DFT results

- Ta6FeAl2 (space group P-62m): DFT-PBEsol average volume per atom 16.5 Å3/atom
- TaZr2Se5Te (space group Cm): r2SCAN+D3(BJ) average volume per atom 25.2 Å3/atom
- Zn2Rh2Sr (space group I4/mmm): MACE-MPA-0 (machine-learned potential) average volume per atom 19.8 Å3/atom
- InSrP (space group Pnma): DFT-PBEsol average volume per atom 26.9 Å3/atom
- MoBaO4 (space group P21/m): DFT-PBEsol average volume per atom 16.9 Å3/atom [observed: MoBaO4 (I41/a): volume = 16.67 Å³/atom (298 K, diffraction)]
- Co2NbTiSi2 (space group Cm): DFT-r2SCAN average volume per atom 14.6 Å3/atom
- cubic NbC: DFT-PBEsol average volume per atom 11.0 Å3/atom [observed: volume = 11.16 Å³/atom (diffraction)]
- Al4InAs2Sb3 (space group Cm): SevenNet-0+D3(BJ) (machine-learned potential) average volume per atom 27.2 Å3/atom
- Mo2Nb2TaSi10 (space group Fmmm): DFT-PBEsol average volume per atom 14.0 Å3/atom
- Sn4AuNi (space group P4/mmm): PET-OMat-S (machine-learned potential) average volume per atom 23.5 Å3/atom
- GaAlAu2Zr2 (space group P-4m2): DFT-r2SCAN average volume per atom 20.6 Å3/atom
- WSe3O12 (space group C2): DFT-r2SCAN average volume per atom 9.7 Å3/atom
- Ge4TeSe3 (space group Pm-3m): DFT (LDA) average volume per atom 22.6 Å3/atom
- InTeS (space group P21/c): DFT-r2SCAN average volume per atom 28.3 Å3/atom
- double perovskite OsYBa2O6: MACE-MPA-0 (machine-learned potential) (remark: not the ground state) average volume per atom 15.2 Å3/atom
- Ga2CuSc2 (space group P4/mbm): PET-OMat-S (machine-learned potential) average volume per atom 18.1 Å3/atom